According to DFT (r2SCAN), trigonal Sn2GeSi [P3m1] (+1.5% biaxial strain in the (11-20) plane, other dimensions held) has an average nearest-neighbour interatomic distance of 2.614 angstrom, a minimum first-shell coordination distance d_min of Sn of 2.632 angstrom and a d_max from Sn to its first coordination shell of 2.757 angstrom.
According to DFT (PBEsol), tetragonal Na2MoF5 [P4/mmm] (remark: not the ground state) has a cell volume per atom of 17 Å^3/atom.
At the mBEEF level, tetragonal Zr2Al [I4/mcm] shows a DOS near EF (about ±0.2 eV) of 1.060 states/eV per atom.
At the DFT (PBEsol) level, 2H-SiC [P63mc] shows a lowest Γ-point phonon frequency excluding acoustic modes (imaginary reported as negative) of 253.4 cm⁻¹, a mean electronic dielectric constant ε∞ of 7.128, a long-wavelength refractive index n∞ averaged over polarisation directions of 2.670 and a birefringence n∥ − n⊥ relative to the optic axis of 0.070. Experimentally, it has an electronic permittivity of 6.51 (2H, in the basal plane) and a refractive index of 2.6686 (2H, at 500 nm). Experimentally, SiC (6-layer polytype, P63mc) has a size of the birefringence of 0.043 (at 589 nm, Thibault's sodium-light value).
At the DFT (r2SCAN) level, YCo2BSi [I4mm] (on the lattice of ScCo2BSi) shows a DOS near EF (about ±0.2 eV) of 0.346 states/eV per atom, a Drude plasma energy ħω_p averaged over directions of 5.062 eV, an intraband plasma energy for polarisation parallel to the basal plane of 4.220 eV, a ħω_p,c of 6.423 eV, a ρ0λ averaged over transport directions of 11.31 10⁻¹⁶ Ω m² and a ρλ perpendicular to the c-axis of 15.18 10⁻¹⁶ Ω m².
At the DFT (PBEsol) level, rhombohedral NaBiF6 [R-3] (remark: without LO-TO splitting) shows a highest optical phonon frequency at Γ of 543 cm⁻¹.
At the BEEF-vdW level, tetragonal RuRhGa2 [P4/mmm] (remark: without LO-TO splitting) shows a highest optical phonon frequency at Γ of 244 cm⁻¹.
At the TPSS level, wurtzite BeS (at 16 GPa) shows a calculated bandgap energy of 3.3 eV. In the lab, BeS (F-43m) at ambient pressure shows a band gap of 5.5 eV.
According to HSE06+D3(BJ), PCl3 [P-1] has a calculated direct gap Eg,dir of 4.793 eV, a G_Hill of 3.60 GPa, a Young's modulus (Voigt–Reuss–Hill average) of 9.14 GPa and a Poisson's ratio from the Hill-averaged bulk and shear moduli of 0.268.
According to DFT (LDA), TaIr [Pnma] (remark: doubtful: it includes the strain energy of another functional's geometry) has an E_form of -0.6 eV/atom.
According to AM05, rhombohedral CaGeIn4Se8 [R3m] (on the lattice of CaGeIn4S8) (remark: doubtful: a control may not isolate what it is meant to, or may not be quite as described) has a DOS near EF (about ±0.4 eV) of 0.157 states/eV per atom.
According to DFT (PBEsol), trigonal Hf2ZrCN2 [P3m1] (+1.5% uniaxial strain along [11-20]) has a lowest Γ-point phonon frequency excluding acoustic modes (imaginary reported as negative) of 99.42 cm⁻¹.